Simulation summary

O4TiZr (space group P-421m), uniaxial strain ∥ [001]: -1% by r2SCAN+rVV10 -> calculated electronic band gap 2.7 eV [expt.: unstrained O4TiZr (alloy, Pbcn): band gap 3.65 eV (diffuse reflectance at room temperature)]
1T-PtSe2 (space group P-3m1), sheared by +1.12% between the [1-100] and [11-20] axes by HSE06+D3(BJ) -> calculated electronic band gap 0.0 eV [expt.: PtSe2 (1T, P-3m1): band gap 0.62 eV (film, bilayer, scanning tunneling spectroscopy)]
CuSb3Ta2 (space group P-4m2) by SOGGA -> bulk elastic modulus 148 GPa
Au2Se3Si (space group Cc) by rVV10 (remark: doubtful: it includes the strain energy of another functional's geometry) -> formation energy from the elements -0.1 eV/atom
C3OTi4 (space group Cmmm) by optPBE-vdW -> density of electronic states g(E) within roughly 0.2 eV on either side of the Fermi level 0.335 states/eV per atom
BiCa2Cu2Sb (space group P-4m2) by r2SCAN -> length of lattice vector a 4.645 angstrom, c 13.14 angstrom, volumetric mass density 6.302 g/cc, average nearest-neighbor distance 2.831 angstrom
AsCrS4, 2D form by LDA -> maximum local spin moment 2.300 μB
MnNiPdPt (space group P2/m) by PBEsol -> atomic volume 14 A^3/atom
CO (space group Pnma), under an applied pressure of 0.5 GPa by rev-vdW-DF2 -> strong optical absorption onset E_onset at 10 μm⁻¹ 5.477 eV, optical reflectance for 589 nm light 4.087 %, real part of the complex refractive index at 589 nm 1.507, 589 nm extinction coefficient 0.000, real part of the complex refractive index at 193 nm 1.908, 193 nm extinction coefficient 0.772 [expt.: CO (P213): refractive index 1.3 (film, at 632.8 nm, 20 K, laser interferometry)]
C18H12N4 (space group P-1), at 2 GPa by LDA -> CBM effective mass 0.85 m0
LaLuP2 (space group P4/mmm) by PET-OMat-S (machine-learned potential) -> C44 37.53 GPa, ν_H 0.236, longitudinal wave speed c_L in a polycrystal 4.739 km/s, S-wave velocity of the polycrystalline material 2.785 km/s, Debye characteristic temperature from elastic data 316.1 K
Hf2S4Se2Ti (space group Cm) by HSE06+D3 -> calculated direct gap E_g,dir 1.130 eV